Calculated properties

M'-YTaO₄, at 5 GPa / MS2 / calculated energy gap: 4.20 eV; vs measured: YTaO4 (P2/c) at ambient pressure: band gap 5.1 eV (powder, absorption edge and luminescence excitation)
InGa3AlSb5 [Imm2], -2.4% biaxial strain in the (001) plane / PBE+D4 / average in-plane normal stress (+ tensile, − compressive): -1.985 GPa
SiSn [R-3m] / optB88-vdW / Voigt–Reuss–Hill shear modulus: 36.33 GPa / modulus of elasticity (Hill average): 88.11 GPa / single-crystal elastic constant C11: 106.1 GPa / single-crystal elastic constant C12: 27.44 GPa / single-crystal elastic constant C13: 20.29 GPa
V2HfSi [Fm-3m], +3% uniaxial strain along [001] / revPBE (remark: doubtful) / D(E) averaged from about 0.2 eV below to about 0.2 eV above E_F: 0.958 states/eV per atom / average v_F: 1.958 10⁵ m/s
RuSi2 [I4/mmm] / r²SCAN / calculated energy gap: 0.00 eV
trigonal Al₆P₃As₂Sb [P3m1, no. 156] / PBE0 / calculated min. direct gap: 1.832 eV
orthorhombic scandium strontium bismuth oxide (ScSr₂BiO₆) [Imm2, no. 44] / GGA-PBE (remark: doubtful) / hole effective mass m_h* harmonically averaged over directions: 1.210 m0
RbNbSe3 [Amm2] / SevenNet-l3i5 (machine-learned potential) (remark: without LO-TO splitting) / highest optical phonon frequency at Γ: 264 1/cm
tetragonal potassium palladium chloride (K₂PdCl₄) [P4/mmm, no. 123], +1.5% biaxial strain in the (001) plane / GGA-PBEsol (remark: without LO-TO splitting) / highest optical phonon frequency at Γ: 333 1/cm; vs measured: unstrained K2PdCl4 (P4/mmm): highest zone-centre phonon 336 cm⁻¹ (vibrational spectroscopy)
tetragonal lutetium nickel silicide (LuNi₂Si₂) [I4/mmm, no. 139] / PET-MAD-S 1.6 (machine-learned potential) / lowest zone-center optical phonon frequency (negative if imaginary): 123.9 1/cm
rhombohedral ordered Sn₀.₆Ge₀.₂Si₀.₂ [R3m, no. 160], -3% biaxial strain in the (0001) plane, other dimensions held / GGA-PBE / average in-plane normal stress (+ tensile, − compressive): -3.956 GPa
YLuSi2O7 [C2], +0.8% uniaxial strain along [001] / PET-MAD-S 1.6 (machine-learned potential) / ΔE vs. the undeformed cell: 0.318 meV/atom / uniaxial stress (tension positive): 1.000 GPa
rhombohedral lithium tantalum niobium oxide (Li₂TaNbO₆) [R3̄, no. 148] / vdW-DF / CBM effective mass: 0.64 m0
tetragonal Co₂Ag intermetallic [I4/mmm, no. 139], -3.6% biaxial strain in the (001) plane / EAM (force field) / volume per atom: 13.0 Å3/atom
InGa3O6 [Cm], +1.2% biaxial strain in the (100) plane / GGA-PBE / lattice constant a: 12.35 Å / lattice parameter b: 3.202 Å / c-axis lattice parameter: 6.221 Å / mass density: 5.874 g/cm3 / average nearest-neighbor distance: 1.935 Å / shortest center-to-vertex distance in the O coordination polyhedron: 1.864 Å
HgS [F-43m], on the lattice of HgSe / B3LYP / calculated min. direct gap: 0.541 eV; vs measured: HgS (F-43m): optical gap 0.54 eV (film, absorption edge from transmission and reflection)
InCrO3 [Pna21], +1.6% biaxial strain in the (100) plane / GGA-PBE / longest center-to-vertex distance in the In coordination polyhedron: 2.456 Å / (100) out-of-plane strain: -1.213 %
cubic SrNbO₃, +0.8% uniaxial strain along [111] / GGA-PBEsol / lattice constant a: 4.022 Å / mass density: 5.835 g/cm3 / average nearest-neighbor distance: 2.175 Å / shortest center-to-vertex distance in the O coordination polyhedron: 2.011 Å / longest center-to-vertex distance in the O coordination polyhedron: 2.011 Å / mean lateral strain ε_lat: -0.283 %; vs measured: unstrained SrNbO3 (cubic perovskite, Pm-3m): a = 4.02 Å
tetragonal ordered GaSn₀.₇₅Ge₀.₂₅ [I4̄2m, no. 121] / PET-OMAD-S (machine-learned potential) / ΔH_f: 0.05 eV atom⁻¹
orthorhombic NiSn₄ intermetallic [Ccce, no. 68] / GGA-PBEsol / ΔH_f: -0.16 eV atom⁻¹
orthorhombic cobalt nickel silicide (CoNi₃Si₈) [Cmmm, no. 65], +2% uniaxial strain along [001], other dimensions held / CHGNet 0.3.0 (machine-learned potential) / ΔE vs. the undeformed cell: 2.251 meV/atom / uniaxial stress (tension positive): 2.690 GPa
tetragonal ZrGeO₄ [P4̄m2, no. 115], at 3 GPa / GGA-PBE (remark: doubtful) / hole effective mass m_h* harmonically averaged over directions: 1.519 m0
SmTiFe5Co6 [Imm2] / GGA-PBE / volume per atom: 12.9 Å3/atom
CaF2-type CoSi₂ / optB88-vdW / D(E) averaged from about 0.2 eV below to about 0.2 eV above E_F: 0.353 states/eV per atom / average v_F: 7.371 10⁵ m/s / Voigt–Reuss–Hill shear modulus: 61.26 GPa / modulus of elasticity (Hill average): 164.1 GPa / single-crystal elastic constant C11: 225.3 GPa / single-crystal elastic constant C12: 142.6 GPa; vs measured: Young's modulus 160 GPa, C11 225 GPa (single crystal, 298 K, ultrasonic), C12 138 GPa (single crystal, 298 K, ultrasonic)